First-principles data

crystal	space group	system	functional	remark	result	measured
Zn4Se3Te	Cm	+3% uniaxial strain along [010]	DFT (PBE)	-	maximum distance from Te to its first-shell neighbors 2.653 Å; strain averaged over the two transverse directions -0.847 %	-
AlC6Ta8Ti	P-6m2, No. 187	-3% uniaxial strain along [11-20], other dimensions held	DFT (PBE)	doubtful: the cells may differ in a second way, such as a distortion that only some of them made, so their differences needn't come from the stated change	average DOS within approximately ±0.4 eV of the Fermi level 0.427 states/eV per atom; spin polarization near the Fermi level 4.05 %; maximum local spin moment 0.334 Bohr magnetons; strain energy per atom 16.04 meV/atom	-
CFe2Zr	Fm-3m, No. 225	-	MACE-MPA-0 (machine-learned potential)	-	frequency of the lowest Γ-point optical mode (negative values denote imaginary frequencies) -341.2 cm^-1	-
GeBiInS4	I-4m2	at 2 GPa	DFT (PBE)	-	calculated Eg 0.00 eV	-
Ni2Cu	I4/mmm	-1% biaxial strain in the (001) plane	MACE-MPA-0 (machine-learned potential)	-	mean atomic volume 11.2 Å³/atom	-
simple cubic elemental tin	-	-	rev-vdW-DF2	-	mean atomic volume 29.2 Å³/atom	Sn (I41/amd): volume = 27.06 Å³/atom (298 K, diffraction)
Mg2O5Zn3	R3m, No. 160	-	rigid-ion Morse (force field)	-	frequency of the lowest Γ-point optical mode (negative values denote imaginary frequencies) 54.03 cm^-1	-
BaO2Sr	R-3m, No. 166	-	DFT (PBEsol)	-	lattice constant a 3.760 Å; lattice constant c 18.52 Å; density ρ 5.645 g/cc; mean nearest-neighbour distance 2.637 Å; distance from barium to the closest atom in its first coordination shell 2.721 Å; maximum distance from Ba to its first-shell neighbors 2.721 Å	-